In the lab, unstrained Li (Fm-3m) shows a volume of 21.35 Å³/atom (diffraction). Within r²SCAN, fcc Li (biaxial ε∥ = +3.6%, (110) plane) is found to have a mean atomic volume of 21.9 Å^3/atom. Mg2HgSSe2 (No. 119) was studied in GGA-PBEsol, where its mean atomic volume equals 25.8 Å^3/atom. TiNbC (No. 156) was studied in GGA-PBEsol, where its mean atomic volume equals 13.2 Å^3/atom. HgZnSSe (No. 156) was studied in GGA-PBEsol, where its mean atomic volume equals 23.8 Å^3/atom. Within GFN1-xTB (tight binding), Sn2GeSi (No. 115) ([001] axis strained uniaxially by +1%) is found to have a mean atomic volume of 28.0 Å^3/atom. Within r²SCAN, YP6 (No. 221) is found to have a mean atomic volume of 25.5 Å^3/atom. Measurements on unstrained BN (F-43m) find a volume of 5.91 Å³/atom (diffraction). Within PBEsol+D3(BJ), BN (No. 216) (biaxial ε∥ = +1%, (001) plane) is found to have a mean atomic volume of 5.9 Å^3/atom. Experimentally, HfN (Fm-3m) at ambient pressure has a volume of 11.53 Å³/atom (diffraction). Within GGA-PBE, rock-salt HfN (Fm-3m) (at 12 GPa) is found to have a mean atomic volume of 11.4 Å^3/atom. Within AM05, Zn4SeS3 (P-43m) is found to have a mean atomic volume of 20.5 Å^3/atom. Within GGA-PBEsol, NaMg2 (No. 63) is found to have a mean atomic volume of 25.5 Å^3/atom. Within PET-MAD-S 1.6 (machine-learned potential), ScInAlN3 (No. 156) is found to have a mean atomic volume of 10.7 Å^3/atom. When BAs (F-43m) at ambient pressure is measured, the volume is 13.63 Å³/atom (diffraction). Within MACE-MPA-0 (machine-learned potential), zinc-blende BAs (at a pressure of 5 GPa) is found to have a mean atomic volume of 13.5 Å^3/atom. Within GGA-PBEsol, WMoGeSi (No. 25) is found to have a mean atomic volume of 15.1 Å^3/atom. Experiment gives CdSe (P63mc) a volume of 28.05 Å³/atom (diffraction). zinc-blende CdSe (No. 216) was studied in vdW-DF-cx, where its mean atomic volume equals 28.6 Å^3/atom. In experiments on Au2S (Pn-3m), the volume is 21.09 Å³/atom (diffraction). Within r²SCAN, Au2S (Pn-3m) is found to have a mean atomic volume of 24.5 Å^3/atom. ScInN2 (No. 160) ([11-20] axis strained uniaxially by +0.75%) was studied in GGA-PBE, where its mean atomic volume equals 15.4 Å^3/atom. When Pt (Fm-3m) at ambient pressure is measured, the volume is 15.08 Å³/atom (diffraction). Pt (at a pressure of 5 GPa) was studied in GGA-PBE, where its mean atomic volume equals 15.4 Å^3/atom. SrGaGeH (No. 156) was studied in GGA-PBE, where its mean atomic volume equals 19.8 Å^3/atom. CdPb2S2Se (No. 139) was studied in GGA-PBEsol, where its mean atomic volume equals 24.5 Å^3/atom. Within PET-OMAD-S (machine-learned potential), Ti3NbH8 (No. 221) is found to have a mean atomic volume of 7.2 Å^3/atom. Measurements on unstrained LaC2 (I4/mmm) find a volume of 16.95 Å³/atom (diffraction). tetragonal LaC2 (biaxial ε∥ = -1.2%, (001) plane) was studied in LDA, where its mean atomic volume equals 15.7 Å^3/atom. Ca3MgGe2 (No. 224) was studied in PET-OMAD-S (machine-learned potential), where its mean atomic volume equals 28.2 Å^3/atom. When unstrained Mg (P63/mmc) is measured, the volume is 23.79 Å³/atom (diffraction). hcp Mg (biaxial ε∥ = +1%, (0001) plane) was studied in SevenNet-l3i5 (machine-learned potential), where its mean atomic volume equals 23.1 Å^3/atom. SrMg2As2 (No. 164) was studied in GGA-PBEsol, where its mean atomic volume equals 24.6 Å^3/atom.